{"formula": "monoclinic ZrO2", "sg": "P21/c", "xc": "TPSS", "calculated band gap [eV]": 3.83, "lab value": "band gap = 5.83 eV (monoclinic, direct)"}
{"formula": "RbTaO3", "sg": "Amm2", "xc": "LDA", "lowest optical phonon at the zone centre (negative if imaginary) [cm⁻¹]": 42.08}
{"formula": "VReS₄", "sg": "P3̄m1", "case": "biaxially strained by +0.5% in the (0001) plane", "xc": "PBE+D3(BJ)", "density of states within about 0.4 eV of the Fermi level [states/eV per atom]": 0.686, "spin polarisation near the Fermi level [%]": -6.96, "largest spin moment on one atom [μB]": 0.563, "energy relative to the unstrained cell [meV/atom]": 0.363, "mean in-plane stress, positive in tension [GPa]": 0.777}
{"formula": "wurtzite ZnS", "sg": "P63mc", "case": "-1.5% uniaxial strain along [1-100]", "xc": "PBE", "mean electron mass [electron masses]": 0.17, "lab value": "unstrained ZnS (P63mc): electron mass = 0.28 m_e (experimental value quoted from Madelung's 1992 compilation)"}
{"formula": "MgZnO₂", "sg": "R3̄m", "case": "biaxially strained by -1% in the (0001) plane", "xc": "PBE", "calculated band gap [eV]": 2.11, "lab value": "Mg0.5Zn0.5O (alloy): band gap = 4.5 eV (film)"}
{"formula": "Si3H", "case": "sheet, -1% biaxial strain in its plane", "xc": "BLYP", "ionization potential [eV]": 4.48}
{"formula": "geikielite (MgTiO3)", "sg": "R-3", "xc": "r²SCAN", "remark": "doubtful", "hole mass (harmonic mean over directions) [m_e]": 2.244}
{"formula": "SnSi₇C₈", "sg": "P3m1", "xc": "PET-OMAD-S (machine-learned potential)", "lowest optical phonon at the zone centre (negative if imaginary) [cm⁻¹]": 73.40}
{"formula": "GeHfO₂S", "sg": "P4/mmm", "xc": "PBEsol", "energy of formation [eV per atom]": -1.71}
{"formula": "Mg₄SiGe", "sg": "R3̄m", "case": "biaxially strained by +0.8% in the (0001) plane", "xc": "PBE", "strain normal to the (0001) plane [%]": -0.330}
{"formula": "α-Sn", "sg": "Fd3̄m", "xc": "GFN1-xTB (tight binding)", "volume [Å³ per atom]": 34.4, "lab value": "volume = 34.19 Å³/atom (diffraction)"}
{"formula": "HfZr₂TiSi₄", "sg": "Pm", "case": "ε_[001] = +1%, uniaxial", "xc": "PET-OMat-S (machine-learned potential)", "energy relative to the unstrained cell [meV/atom]": 1.369, "uniaxial stress, positive in tension [GPa]": 2.553}